Computed values

| Compound | Space group | Case | Method | Result | measured |
|---|---|---|---|---|---|
| HfVSe₂Te₂ | #187 | keeping the HfMoSe₂Te₂ lattice | HSE06 | near-Fermi-level density of states (DOS, window half-width ≈ 0.2 eV) 0.337 states/eV per atom; spin polarization near the Fermi level 24.71 %; largest local magnetic moment (spin contribution) 1.606 μB | - |
| Y2B | R-3m | - | r2SCAN | near-Fermi-level density of states (DOS, window half-width ≈ 0.2 eV) 1.511 states/eV per atom; avg. Fermi velocity v_F 1.785 10⁵ m/s | - |
| CuHgAs | #186 | - | PBEsol | near-Fermi-level density of states (DOS, window half-width ≈ 0.2 eV) 0.328 states/eV per atom | - |
| AuSn₂Sb | #166 | biaxial ε_∥ = +3%, (0001) plane | HSE06 | near-Fermi-level density of states (DOS, window half-width ≈ 0.2 eV) 0.379 states/eV per atom; avg. Fermi velocity v_F 10.62 10⁵ m/s; E_strained − E_unstrained 5.551 meV/atom; average in-plane stress (tensile positive) 0.613 GPa | - |
| Mn₂AlB₂ MAB phase | #65 | biaxial ε_∥ = +1%, (001) plane | r²SCAN+rVV10 | near-Fermi-level density of states (DOS, window half-width ≈ 0.2 eV) 0.318 states/eV per atom; spin polarization near the Fermi level 57.16 %; largest local magnetic moment (spin contribution) 0.551 μB | unstrained Mn2AlB2 (Cmmm): ordered moment = 0.71 μB (for Mn, 1.6 K, neutron powder diffraction) |
| Pt8Ga | I4/mmm | - | r²SCAN+rVV10 | near-Fermi-level density of states (DOS, window half-width ≈ 0.2 eV) 0.903 states/eV per atom | - |
| MoPtAl2 | P4/mmm | -3% biaxial strain in the (001) plane | HSEsol+SOC | near-Fermi-level density of states (DOS, window half-width ≈ 0.2 eV) 0.311 states/eV per atom; avg. Fermi velocity v_F 3.999 10⁵ m/s; E_strained − E_unstrained 31.26 meV/atom; average in-plane stress (tensile positive) -11.78 GPa | - |
| Cs₂RhClBr₅ | #107 | - | AM05 | near-Fermi-level density of states (DOS, window half-width ≈ 0.2 eV) 0.964 states/eV per atom; spin polarization near the Fermi level -63.15 %; largest local magnetic moment (spin contribution) 0.567 μB | - |
| D022 MoNi₃ | #139 | - | HSE06 | near-Fermi-level density of states (DOS, window half-width ≈ 0.2 eV) 0.523 states/eV per atom; avg. Fermi velocity v_F 4.521 10⁵ m/s; isotropic shear modulus μ (Hill approximation) 101.5 GPa; aggregate Young's modulus Y (VRH) 269.3 GPa; C11 352.0 GPa; C12 234.3 GPa | - |
| SrIn₅ | #191 | [112̄0], [0001] shear strain component = +3.38% | HSE06 | near-Fermi-level density of states (DOS, window half-width ≈ 0.2 eV) 0.486 states/eV per atom; E_strained − E_unstrained 1.868 meV/atom; shear stress 0.610 GPa | - |
| TaMoVCrC₂ | #99 | ε = +2% along [110], all other strain components zero | MS-PBEl | near-Fermi-level density of states (DOS, window half-width ≈ 0.2 eV) 0.515 states/eV per atom; E_strained − E_unstrained 8.320 meV/atom; applied uniaxial stress (σ > 0 for tension) 11.34 GPa | - |
| AuMgCu₂ | #123 | - | r2SCAN | near-Fermi-level density of states (DOS, window half-width ≈ 0.2 eV) 0.296 states/eV per atom; avg. Fermi velocity v_F 10.30 10⁵ m/s; ħω_p (directional average) 8.640 eV; free-carrier plasma energy in the ab plane 8.501 eV; bare c-axis plasma frequency ω_p,c 8.910 eV; orientation-averaged ρλ product 7.805 10⁻¹⁶ Ω m² | - |
| La₂Ir₂Ag | #71 | - | PBEsol | near-Fermi-level density of states (DOS, window half-width ≈ 0.2 eV) 0.682 states/eV per atom; ħω_p (directional average) 3.834 eV; orientation-averaged ρλ product 16.37 10⁻¹⁶ Ω m² | - |
| Pb₂ZrTaO₆ | #160 | - | PBEsol | near-Fermi-level density of states (DOS, window half-width ≈ 0.2 eV) 0.428 states/eV per atom | - |
| Gd3GaC | Pm-3m | - | r2SCAN | near-Fermi-level density of states (DOS, window half-width ≈ 0.2 eV) 0.455 states/eV per atom; spin polarization near the Fermi level -28.36 %; largest local magnetic moment (spin contribution) 6.827 μB | - |
| Ba₂YO₄ | #139 | keeping the Ba₂InO₄ lattice | vdW-DF2 | near-Fermi-level density of states (DOS, window half-width ≈ 0.2 eV) 1.412 states/eV per atom | - |
| ScGeSbTe₄ | #160 | under biaxial strain of +3% in the (0001) plane, other dimensions fixed | LDA | near-Fermi-level density of states (DOS, window half-width ≈ 0.2 eV) 0.101 states/eV per atom; E_strained − E_unstrained 16.02 meV/atom; average in-plane stress (tensile positive) 2.836 GPa | - |
| Hf₃Zn₂In | #123 | - | LDA | near-Fermi-level density of states (DOS, window half-width ≈ 0.2 eV) 0.737 states/eV per atom | - |
| L11 PtCu | #166 | - | MS1 | near-Fermi-level density of states (DOS, window half-width ≈ 0.2 eV) 0.429 states/eV per atom; avg. Fermi velocity v_F 7.349 10⁵ m/s | - |
| GaBNP | #156 | - | r²SCAN-L | near-Fermi-level density of states (DOS, window half-width ≈ 0.2 eV) 0.102 states/eV per atom | - |
| SrMgAu2Al2 | P-3m1 | - | PBEsol | near-Fermi-level density of states (DOS, window half-width ≈ 0.2 eV) 0.358 states/eV per atom; isotropic shear modulus μ (Hill approximation) 35.75 GPa; aggregate Young's modulus Y (VRH) 91.32 GPa; C11 152.5 GPa; C12 62.28 GPa; C13 32.31 GPa | - |
| YAs2P | Pm | - | PBEsol | near-Fermi-level density of states (DOS, window half-width ≈ 0.2 eV) 0.102 states/eV per atom | - |
| RuCu₃Al₄ | #123 | - | LDA | near-Fermi-level density of states (DOS, window half-width ≈ 0.2 eV) 0.261 states/eV per atom | - |
| TiO₃ | #194 | - | LDA+U | near-Fermi-level density of states (DOS, window half-width ≈ 0.2 eV) 0.247 states/eV per atom | - |